Calculations on elemental nitrogen [No. 194] ((0001)-plane biaxial strain: +1%) with DD-r2SCANH yield a calculated bandgap energy of 14.56 eV. In experiments on N2 (Pa-3), the optical gap is 8.5 eV (film, 6 K, VUV absorption).
With r2SCAN, we obtain for CaLaGaPb [Amm2] a bulk modulus B$_{0}$ of 48 GPa.
Calculations on TaVO$_{5}$ [No. 26] with r2SCAN yield a volume per atom of 15.4 Å³/atom. Experiment gives TaVO5 (Pnma) a volume of 16.19 Å³/atom (diffraction).
Calculations on SnGeSSe$_{3}$ [No. 11] ((100)-plane biaxial strain: +1.5%) with HSE06+D3 yield a unit-cell parameter a of 6.229 angstrom, a b-axis lattice constant of 3.714 angstrom, a length of lattice vector c of 12.82 angstrom, a volumetric mass density of 5.155 g/cm^3, an average nearest-neighbor distance of 2.542 angstrom and a minimum first-shell coordination distance d$_{min}$ of Ge of 2.430 angstrom.
Calculations on cubic perovskite TlNiF$_{3}$ with sX-LDA (remark: not the ground state) yield a magnetization M of 0.40 μB/atom. Measurements on TlNiF3 (6H, P63/mmc) find a saturation moment per atom of 0.084 μB (77 K).
With vdW-DF-cx, we obtain for V$_{8}$Zn [No. 139] a near-Fermi-level density of states (DOS, window half-width ≈ 0.2 eV) of 1.200 states/eV per atom.
With PBEsol+D3(BJ), we obtain for La$_{2}$GeBr$_{2}$ [No. 164] (sheared by +2.25% between the [1$\bar{1}$00] and [11$\bar{2}$0] axes) a calculated bandgap energy of 0.22 eV.
Calculations on Ga$_{4}$AlP$_{5}$ [No. 160] ((0001)-plane biaxial strain: +1.6%) with GFN1-xTB (tight binding) yield a strain energy per atom of 5.178 meV/atom and a mean biaxial stress (tension positive) of 2.270 GPa.
Calculations on yttrium disulfide [No. 14] with r2SCAN-L yield a calculated minimum direct band gap of 1.367 eV.
With HISS, we obtain for AlGa$_{4}$NP$_{4}$ [No. 160] a calculated minimum direct band gap of 1.377 eV.
With HSE06, we obtain for SrMg$_{2}$Sb$_{2}$O$_{8}$ [No. 148] ((0001)-plane biaxial strain: +1.5%) a calculated bandgap energy of 3.60 eV.
With SevenNet-0 (machine-learned potential), we obtain for Ba$_{3}$Bi$_{2}$P$_{4}$ [No. 15] (remark: doubtful: it relaxed to a cell whose proportions differ from the given one's by over 8%; without LO-TO splitting) a maximum zone-center phonon frequency (no LO-TO splitting) of 258 cm⁻¹.